{"compound": "KFeAlH6", "space_group": "P312", "system": "at the lattice parameters of KOsAlH6", "method": "HSEsol", "calculated smallest direct gap [eV]": 3.312}
{"compound": "C2H3AuClN", "space_group": "P21/m", "system": "at 1 GPa", "method": "MS0", "calculated smallest direct gap [eV]": 3.592}
{"compound": "CsMgP", "space_group": "P4/nmm", "method": "HSE", "calculated smallest direct gap [eV]": 2.146, "shear modulus (Hill average) [GPa]": 16.14, "Young's modulus (Hill average) [GPa]": 37.43, "elastic constant C11 [GPa]": 65.91, "elastic constant C12 [GPa]": 6.81, "elastic constant C13 [GPa]": 10.42}
{"compound": "TlPbI3", "space_group": "Pnma", "experiment": "TlPbI3 (Cmcm): band gap 2.25 eV (single crystal)", "method": "GW (G0W0 from r²SCAN)", "calculated smallest direct gap [eV]": 3.441}
{"compound": "K2TeF2Cl4", "space_group": "I4/mmm", "method": "HSE", "calculated smallest direct gap [eV]": 3.841, "hole mass (harmonic mean over directions) [m_e]": 1.618}
{"compound": "Ba2ScBiPb2O9", "space_group": "Cmmm", "system": "on the lattice of Ba2ScBiTi2O9", "method": "optB88-vdW", "calculated smallest direct gap [eV]": 1.923}
{"compound": "Li5HCl4", "space_group": "I4/mmm", "system": "uniaxial [110] strain of +2%", "method": "mTASK", "calculated smallest direct gap [eV]": 8.729}
{"compound": "R-Nb2O5", "space_group": "C2/m", "experiment": "Nb2O5 (orthorhombic, Pbam): band gap 3.5 eV", "method": "B3LYP", "calculated smallest direct gap [eV]": 4.794}
{"compound": "hexagonal GaS", "system": "uniaxial [11-20] strain of -0.75%", "experiment": "unstrained GaS (P63/mmc): smallest direct gap 2.83 eV (single crystal, 298 K, peak position, possibly excitonic, reflection peak)", "method": "HSE06+D3", "calculated smallest direct gap [eV]": 2.899, "hole mass (harmonic mean over directions) [m_e]": 0.547, "energy relative to the unstrained cell [meV/atom]": 0.456, "uniaxial stress, positive in tension [GPa]": -0.829}
{"compound": "scheelite-type HfGeO4", "method": "HSE", "calculated smallest direct gap [eV]": 6.326, "median energy of the optical transitions [eV]": 11.58}
{"compound": "LaFCl2", "space_group": "R3m", "system": "P = 4 GPa", "method": "HSE06+D3", "remark": "doubtful: two programs disagree under rev-vdW-DF2", "calculated smallest direct gap [eV]": 6.180}
{"compound": "ordered NaBa0.5Sr0.5BO3", "space_group": "Cm", "method": "MS1", "calculated smallest direct gap [eV]": 4.360}